crystal  symmetry  system  experiment  theory  atomic volume [Å^3/atom]
SnTe₂  No. 166  -  -  DFT-LDA  30.4
HgSnAs₂  No. 43  -  -  GGA-PBEsol  28.2
MgCu₂SiS₂TeSe  No. 9  -  -  PET-OMat-S (machine-learned potential)  22.3
moganite (SiO₂)  -  uniaxial [100] strain of +1.5%  unstrained SiO2 (C2/c): volume 12.67 Å³/atom (298 K, diffraction)  GGA-PBEsol  13.2